As measured, Mn2Sn (P63/mmc) has a volume of 15.23 Å³/atom (diffraction). At the SevenNet-l3i5 (machine-learned potential) level, Ni2In-type Mn2Sn [P63/mmc] shows an average volume per atom of 16.1 A^3/atom. According to HSE03, a sheet of MoWS3Se has a calculated direct band gap of 1.971 eV. According to PET-OMAD-S+D3(BJ) (machine-learned potential), InBNP [P-6m2] (remark: without LO-TO splitting) has a highest-frequency Γ mode without LO–TO splitting of 761 1/cm. When unstrained Ge (Fd-3m) is measured, the volume is 22.63 Å³/atom (diffraction). According to DFT-PBEsol, lonsdaleite germanium (-0.8% equibiaxial strain in (10-10)) has an average volume per atom of 22.7 A^3/atom.